BaLuO2Cl [P4mm] was studied in r²SCAN+rVV10, where its calculated minimum direct energy gap equals 3.787 eV. Within HSE, Zn2SnGeAs4 [I-4] is found to have a calculated minimum direct energy gap of 0.877 eV. Within optPBE-vdW, Pt3Sn [P6_3/mmc] is found to have a DOS within ~0.2 eV of EF of 0.581 states/eV per atom. δ′-niobium nitride [P6_3/mmc] was studied in LDA, where its DOS within ~0.2 eV of EF equals 0.201 states/eV per atom and its mean carrier speed at the Fermi energy equals 4.866 10⁵ m/s. Within PET-MAD-S 1.6 (machine-learned potential), SnGe3 [Cmcm] (remark: metallic, and in good metals electrons carry most of the heat; the lattice part leaves out scattering by electrons, so may be too high) is found to have an orientation-averaged phonon thermal conductivity at 300 K of 23.44 W/mK and an average lattice thermal conductivity of the isotopically pure crystal at 300 K of 25.31 W/mK. Measurements on K3Sb (P63/mmc) find a volume of 42.02 Å³/atom (diffraction). hexagonal potassium antimonide was studied in GGA-PBEsol, where its mean atomic volume equals 41.9 A^3/atom. InGaSb2 [Cm] was studied in MACE-MPA-0 (machine-learned potential), where its Voigt–Reuss–Hill shear modulus equals 21.86 GPa, its VRH Young's modulus equals 56.34 GPa, its Poisson's ratio (Hill) equals 0.288, its empirically predicted hardness HV equals 3.302 GPa, its longitudinal wave velocity of the polycrystalline aggregate equals 3.684 km s⁻¹ and its polycrystalline shear wave velocity equals 2.009 km s⁻¹. Within r²SCAN, TiNbRu6 [P4/mmm] (remark: doubtful: it includes the strain energy of another functional's geometry) is found to have a ΔEf of -0.15 eV/atom.